{"compound": "In5GaSbBi5", "space_group": "#25", "system": "+1% [010] uniaxial strain", "method": "PBE+D3(BJ)", "volume [Å3/atom]": 28.6}
{"compound": "ordered In0.25Ga0.25Al0.5Sb0.25As0.75", "space_group": "#6", "system": "at a pressure of 2 GPa", "method": "PBEsol", "longest Al–neighbour distance in the first coordination sphere [Å]": 2.574, "relative volume change [%]": -2.998}
{"compound": "SnCrTe3", "system": "two-dimensional structure", "method": "HSE06", "highest spin moment of any atom [Bohr magnetons]": 3.314}
{"compound": "YSc2InN4", "space_group": "#119", "system": "under biaxial strain of -1% in the (001) plane", "method": "PBE", "calculated energy gap [eV]": 0.77}
{"compound": "Ag2V3S6Te", "space_group": "#189", "method": "r2SCAN", "DOS within ~0.4 eV of EF [states/eV per atom]": 0.429}
{"compound": "CuBr2", "system": "two-dimensional structure", "method": "PBE", "lowest zone-center optical phonon frequency (negative if imaginary) [cm-1]": 33.37}
{"compound": "ordered Sc0.5In0.5N", "space_group": "#123", "system": "-1.5% [100] uniaxial strain", "method": "mBJ", "calculated energy gap [eV]": 1.51}
{"compound": "γ-WO3", "system": "+2% [100] uniaxial strain", "method": "PET-OMAD-S (machine-learned potential)", "total energy per atom referenced to zero strain [meV/atom]": 2.143, "uniaxial tensile stress (negative in compression) [GPa]": 1.730}
{"compound": "MgNi4S6", "space_group": "#148", "method": "r2SCAN", "ρ [g/cm^3]": 4.649, "mean nearest-neighbour (NN) spacing [Å]": 2.317, "cell length a [Å]": 5.873, "lattice parameter c [Å]": 16.19, "mean distance between the nickel site and the 6 closest atoms [Å]": 2.357}
{"compound": "Zr5CuPb3", "space_group": "#193", "system": "under biaxial strain of -1% in the (10-10) plane", "method": "EAM (force field)", "volume [Å3/atom]": 26.8}
{"compound": "LuBiAl2O6", "space_group": "#225", "system": "using the LuYAl2O6 cell parameters", "method": "PBE", "calculated direct band gap [eV]": 2.629}
{"compound": "TiSSe", "system": "sheet, +2.4% uniaxial strain in its plane, at right angles to a shortest lattice vector", "method": "PBEsol", "total energy per atom referenced to zero strain [meV/atom]": 3.994, "uniaxial membrane stress (negative in compression) [N/m]": 1.624}
{"compound": "ordered Zr0.5Ti0.5WSi2", "space_group": "#25", "system": "at a pressure of 16 GPa", "method": "PBE", "volume [Å3/atom]": 14.5}
{"compound": "Zr10CrSb5", "space_group": "#97", "system": "-1% [110] uniaxial strain", "method": "PBEsol", "volume [Å3/atom]": 20.9}
{"compound": "GaAl3N4", "space_group": "P3m1", "system": "on the lattice of InAl3N4", "method": "GW (G₀W₀@PBEsol)", "calculated energy gap [eV]": 3.81, "experiment": "Al0.75Ga0.25N (alloy, wurtzite, P63mc): band gap 5.25 eV (film, 300 K, deep-UV photoluminescence)"}
{"compound": "CaIn2C2", "space_group": "#10", "method": "r2SCAN", "ρ [g/cm^3]": 5.365, "cell length a [Å]": 4.102, "b lattice parameter [Å]": 3.530, "lattice parameter c [Å]": 6.469, "conventional-cell β [°]": 103.9, "mean distance between the indium site and the 3 closest atoms [Å]": 2.241}